Simulation summary

Within r2SCAN, V6IrSb [Pm-3, no. 200] is found to have a mean atomic volume of 14 Å^3/atom. Hf2TaPt3Sn3 [I-4m2, no. 119] was studied in PBE, where its mean atomic volume equals 21 Å^3/atom. La2CAs [I-42d, no. 122] was studied in r2SCAN, where its mean atomic volume equals 23 Å^3/atom. Y3Co2 [Pnnm, no. 58] was studied in r2SCAN, where its mean atomic volume equals 23 Å^3/atom. In experiments on it, the volume is 22.86 Å³/atom (diffraction). Within r2SCAN, Zr3Cu4Si6 [I4/mmm, no. 139] is found to have a mean atomic volume of 15 Å^3/atom. When Zr3Cu4Si6 (I4/mmm) is measured, the volume is 15.17 Å³/atom (diffraction). Within r2SCAN+rVV10, Eu2(SO4)F2 [C2/c, no. 15] is found to have a mean atomic volume of 14 Å^3/atom. Ge3As4Te2 [P-3m1, no. 164] was studied in r2SCAN+rVV10, where its mean atomic volume equals 26 Å^3/atom. BaFeO2F [P4/mmm, no. 123] was studied in PBE, where its mean atomic volume equals 13 Å^3/atom. Within r2SCAN+U, Rb5Ni2Pd3F15 [R-3m, no. 166] is found to have a mean atomic volume of 15 Å^3/atom. Within r2SCAN, Co3GeSi2 [P2_1, no. 4] is found to have a mean atomic volume of 11 Å^3/atom. Within r2SCAN+rVV10, Bi2GeO5 [Cmc2_1, no. 36] is found to have a mean atomic volume of 14 Å^3/atom. Experimentally, it has a volume of 14.46 Å³/atom (diffraction). Within PBE+U, Co2Mn3F10 [C2/m] is found to have a mean atomic volume of 14 Å^3/atom.